{"formula": "GeSi7", "sg": "P-43m", "case": "temperature: 300", "xc": "Boltzmann equation in the hybrid HSE06", "average lattice thermal conductivity at 300 K from the Boltzmann transport equation (HSE06) [W/(m K)]": 70.88, "lowest directional lattice thermal conductivity at 300 K from the Boltzmann transport equation with HSE06 [W/(m K)]": 70.88, "ratio of κ_L along the most conductive direction to that along the least conductive at 300 K (Boltzmann transport, HSE06)": 1.00, "HSE06-BTE average phonon linewidth normalized by frequency at 300 K [%]": 0.30, "coherence fraction κ_C/κ_L at 300 K (HSE06, BTE) [%]": 0.00}
{"formula": "FeAs4", "sg": "P21/c", "case": "temperature: 300", "xc": "Boltzmann equation in the hybrid HSE06", "average lattice thermal conductivity at 300 K from the Boltzmann transport equation (HSE06) [W/(m K)]": 14.42, "lowest directional lattice thermal conductivity at 300 K from the Boltzmann transport equation with HSE06 [W/(m K)]": 13.31, "ratio of κ_L along the most conductive direction to that along the least conductive at 300 K (Boltzmann transport, HSE06)": 1.17, "HSE06-BTE average phonon linewidth normalized by frequency at 300 K [%]": 0.34, "coherence fraction κ_C/κ_L at 300 K (HSE06, BTE) [%]": 2.06}
{"formula": "α-Zn2V2O7", "case": "temperature: 300", "xc": "Boltzmann equation in the hybrid HSE06", "average lattice thermal conductivity at 300 K from the Boltzmann transport equation (HSE06) [W/(m K)]": 2.84, "lowest directional lattice thermal conductivity at 300 K from the Boltzmann transport equation with HSE06 [W/(m K)]": 2.41, "ratio of κ_L along the most conductive direction to that along the least conductive at 300 K (Boltzmann transport, HSE06)": 1.37, "HSE06-BTE average phonon linewidth normalized by frequency at 300 K [%]": 3.77, "coherence fraction κ_C/κ_L at 300 K (HSE06, BTE) [%]": 19.11}
{"formula": "zinc-blende CdTe", "sg": "F-43m", "case": "temperature: 300", "xc": "Boltzmann equation in the hybrid HSE06", "average lattice thermal conductivity at 300 K from the Boltzmann transport equation (HSE06) [W/(m K)]": 6.83, "smallest principal value of the lattice thermal conductivity tensor at 300 K (HSE06) [W/(m K)]": 6.83, "ratio of κ_L along the most conductive direction to that along the least conductive at 300 K (Boltzmann transport, HSE06)": 1.00, "HSE06-BTE average phonon linewidth normalized by frequency at 300 K [%]": 2.19, "experiment": "thermal conductivity = 0.06 W/(cm K) (298 K, approximate value)"}
{"formula": "AgV2O6", "sg": "P-1", "case": "temperature: 300", "xc": "Boltzmann equation in the hybrid HSE06", "remark": "without scattering by spins", "average lattice thermal conductivity at 300 K from the Boltzmann transport equation (HSE06) [W/(m K)]": 3.88, "lowest directional lattice thermal conductivity at 300 K from the Boltzmann transport equation with HSE06 [W/(m K)]": 1.93, "ratio of κ_L along the most conductive direction to that along the least conductive at 300 K (Boltzmann transport, HSE06)": 3.07}
{"formula": "Rb2HfO3", "sg": "Pnma", "case": "temperature: 300", "xc": "Boltzmann equation in the hybrid HSE06", "average lattice thermal conductivity at 300 K from the Boltzmann transport equation (HSE06) [W/(m K)]": 1.12, "lowest directional lattice thermal conductivity at 300 K from the Boltzmann transport equation with HSE06 [W/(m K)]": 0.64, "ratio of κ_L along the most conductive direction to that along the least conductive at 300 K (Boltzmann transport, HSE06)": 3.00, "HSE06-BTE average phonon linewidth normalized by frequency at 300 K [%]": 7.31, "coherence fraction κ_C/κ_L at 300 K (HSE06, BTE) [%]": 22.23}
{"formula": "BaMn2O(PO4)2", "sg": "C2", "case": "temperature: 300", "xc": "Boltzmann equation in the hybrid HSE06", "remark": "without scattering by spins", "average lattice thermal conductivity at 300 K from the Boltzmann transport equation (HSE06) [W/(m K)]": 2.74, "lowest directional lattice thermal conductivity at 300 K from the Boltzmann transport equation with HSE06 [W/(m K)]": 1.29, "ratio of κ_L along the most conductive direction to that along the least conductive at 300 K (Boltzmann transport, HSE06)": 3.30}
{"formula": "CaTi(BO3)2", "sg": "R-3", "case": "temperature: 300", "xc": "Boltzmann equation in the hybrid HSE06", "average lattice thermal conductivity at 300 K from the Boltzmann transport equation (HSE06) [W/(m K)]": 8.48, "lowest directional lattice thermal conductivity at 300 K from the Boltzmann transport equation with HSE06 [W/(m K)]": 5.90, "ratio of κ_L along the most conductive direction to that along the least conductive at 300 K (Boltzmann transport, HSE06)": 1.66, "HSE06-BTE average phonon linewidth normalized by frequency at 300 K [%]": 1.58, "coherence fraction κ_C/κ_L at 300 K (HSE06, BTE) [%]": 4.44}
{"formula": "La2SnSe", "sg": "I41/amd", "case": "temperature: 300, grain: 1", "xc": "Boltzmann equation in the hybrid HSE06", "remark": "without scattering by electrons; metallic, and in good metals electrons carry most of the heat; the lattice part leaves out scattering by electrons, so may be too high", "average lattice thermal conductivity at 300 K from the Boltzmann transport equation (HSE06) [W/(m K)]": 9.88, "lowest directional lattice thermal conductivity at 300 K from the Boltzmann transport equation with HSE06 [W/(m K)]": 8.19, "ratio of κ_L along the most conductive direction to that along the least conductive at 300 K (Boltzmann transport, HSE06)": 1.31, "direction-averaged κ_L for 1 nm grains at 300 K from the HSE06 phonon BTE [W/(m K)]": 0.567}
{"formula": "Sc2Si2O7", "sg": "P21/c", "case": "temperature: 300", "xc": "Boltzmann equation in the hybrid HSE06", "average lattice thermal conductivity at 300 K from the Boltzmann transport equation (HSE06) [W/(m K)]": 7.81, "lowest directional lattice thermal conductivity at 300 K from the Boltzmann transport equation with HSE06 [W/(m K)]": 7.30, "ratio of κ_L along the most conductive direction to that along the least conductive at 300 K (Boltzmann transport, HSE06)": 1.19, "HSE06-BTE average phonon linewidth normalized by frequency at 300 K [%]": 1.65, "coherence fraction κ_C/κ_L at 300 K (HSE06, BTE) [%]": 6.22, "experiment": "Sc2Si2O7 (C2/m): thermal conductivity = 9.3 W/(m K) (polycrystal, 295 K, steady-state thermoreflectance)"}
{"formula": "trirutile ZnTa2O6", "case": "temperature: 300", "xc": "Boltzmann equation in the hybrid HSE06", "average lattice thermal conductivity at 300 K from the Boltzmann transport equation (HSE06) [W/(m K)]": 4.37, "lowest directional lattice thermal conductivity at 300 K from the Boltzmann transport equation with HSE06 [W/(m K)]": 3.79, "ratio of κ_L along the most conductive direction to that along the least conductive at 300 K (Boltzmann transport, HSE06)": 1.23, "HSE06-BTE average phonon linewidth normalized by frequency at 300 K [%]": 4.27, "coherence fraction κ_C/κ_L at 300 K (HSE06, BTE) [%]": 15.73}
{"formula": "CuGeAsS", "sg": "R3m", "case": "temperature: 300", "xc": "Boltzmann equation in the hybrid HSE06", "average lattice thermal conductivity at 300 K from the Boltzmann transport equation (HSE06) [W/(m K)]": 11.78, "lowest directional lattice thermal conductivity at 300 K from the Boltzmann transport equation with HSE06 [W/(m K)]": 9.37, "ratio of κ_L along the most conductive direction to that along the least conductive at 300 K (Boltzmann transport, HSE06)": 1.39, "HSE06-BTE average phonon linewidth normalized by frequency at 300 K [%]": 1.42, "coherence fraction κ_C/κ_L at 300 K (HSE06, BTE) [%]": 0.75}
{"formula": "NiTiTeO6", "sg": "P42nm", "case": "temperature: 300, grain: 50", "xc": "Boltzmann equation in the hybrid HSE06", "remark": "without scattering by spins", "average lattice thermal conductivity at 300 K from the Boltzmann transport equation (HSE06) [W/(m K)]": 14.71, "lowest directional lattice thermal conductivity at 300 K from the Boltzmann transport equation with HSE06 [W/(m K)]": 14.32, "ratio of κ_L along the most conductive direction to that along the least conductive at 300 K (Boltzmann transport, HSE06)": 1.04, "HSE06 mean lattice thermal conductivity κ_lat at 300 K including boundary scattering in 50 nm grains [W/(m K)]": 6.5}
{"formula": "BiS2", "sg": "C2/m", "case": "temperature: 300", "xc": "Boltzmann equation in the hybrid HSE06+D3", "average lattice thermal conductivity at 300 K from the Boltzmann transport equation (HSE06) [W/(m K)]": 1.65, "lowest directional lattice thermal conductivity at 300 K from the Boltzmann transport equation with HSE06 [W/(m K)]": 0.97, "ratio of κ_L along the most conductive direction to that along the least conductive at 300 K (Boltzmann transport, HSE06)": 2.33, "HSE06-BTE average phonon linewidth normalized by frequency at 300 K [%]": 3.81, "coherence fraction κ_C/κ_L at 300 K (HSE06, BTE) [%]": 12.37}
{"formula": "Ga4GeSb2Te", "sg": "I-42m", "case": "temperature: 300, grain: 1", "xc": "Boltzmann equation in the hybrid HSE06", "average lattice thermal conductivity at 300 K from the Boltzmann transport equation (HSE06) [W/(m K)]": 12.97, "lowest directional lattice thermal conductivity at 300 K from the Boltzmann transport equation with HSE06 [W/(m K)]": 12.00, "ratio of κ_L along the most conductive direction to that along the least conductive at 300 K (Boltzmann transport, HSE06)": 1.12, "HSE06-BTE average phonon linewidth normalized by frequency at 300 K [%]": 0.73, "coherence fraction κ_C/κ_L at 300 K (HSE06, BTE) [%]": 0.70, "direction-averaged κ_L for 1 nm grains at 300 K from the HSE06 phonon BTE [W/(m K)]": 0.461}
{"formula": "CdSb-type ZnAs", "case": "temperature: 300", "xc": "Boltzmann equation in the hybrid HSE06", "average lattice thermal conductivity at 300 K from the Boltzmann transport equation (HSE06) [W/(m K)]": 3.12, "lowest directional lattice thermal conductivity at 300 K from the Boltzmann transport equation with HSE06 [W/(m K)]": 2.72, "ratio of κ_L along the most conductive direction to that along the least conductive at 300 K (Boltzmann transport, HSE06)": 1.24, "HSE06-BTE average phonon linewidth normalized by frequency at 300 K [%]": 3.67, "coherence fraction κ_C/κ_L at 300 K (HSE06, BTE) [%]": 6.59, "experiment": "thermal conductivity = 2 W/(m K) (295 K, total conductivity measured at 2-400 K)"}